Crystal, Symmetry, Functional, Result, measured
Sr2GeSe4, "P21, no. 4", HSE06 hybrid DFT, theoretical bandgap energy 2.60 eV, Sr2GeSe4 (Ama2): band gap = 2.0 eV (optical)
UVP, "Pnma, no. 62", r2SCAN meta-GGA, normalized first moment of the occupied P 3p projected density of states about E_F -4.28 eV, -
NaMg2IO6, "Pnnm, no. 58", r2SCAN meta-GGA, theoretical bandgap energy 3.31 eV, -
Ca2Au5Si2, "P4/mmm, no. 123", r2SCAN meta-GGA, ΔE_f -0.54 eV per atom, -
Ba2CoTaO6, "I4/mmm, no. 139", HSE06 hybrid DFT, largest magnitude of the magnetisation integrated over one Co-centred atomic sphere 3.07 Bohr magnetons; largest magnitude of the magnetisation integrated over one O-centred atomic sphere 0.17 Bohr magnetons, -
Sc6SbP2Se3, C2/m, r2SCAN meta-GGA, C44 79.0 GPa; C55 50.3 GPa; C66 47.4 GPa; C15 10.9 GPa; C25 -5.7 GPa; C35 -4.5 GPa, -
Ce2BiSbTe2, "P-4m2, no. 115", r2SCAN+rVV10, shortest Bi–Sb bond length 3.12 angstrom; shortest Ce–Te bond length 3.23 angstrom, -
Y2Ni2Ge, C2/c, r2SCAN meta-GGA, n(Y 4d) per atom summed over filled states 2.2; normalized first moment of the occupied Y 4d projected density of states about E_F -2.36 eV; n(Ni 3d) per atom summed over filled states 8.9; normalized first moment of the occupied Ni 3d projected density of states about E_F -2.03 eV; n(Ge 4s) per atom summed over filled states 1.4; normalized first moment of the occupied Ge 4s projected density of states about E_F -9.20 eV, -
Fe2NiPtN, "P4/mmm, no. 123", r2SCAN meta-GGA, DOS at E_F with SOC 0.53 per eV per atom; cohesive energy including spin-orbit coupling 4.95 eV per atom, -
Zr4SnGeC2, "P-6m2, no. 187", r2SCAN meta-GGA, bulk modulus 146 GPa, -
Li4BeH6, "Cc, no. 9", HSE06 hybrid DFT, theoretical smallest valence-to-conduction band separation at the same k-point 5.89 eV; theoretical E_gap with SO coupling 5.67 eV, -
Zr2As2TeSe, "Imm2, no. 44", r2SCAN meta-GGA, D(E_F) 0.068 per eV per atom, -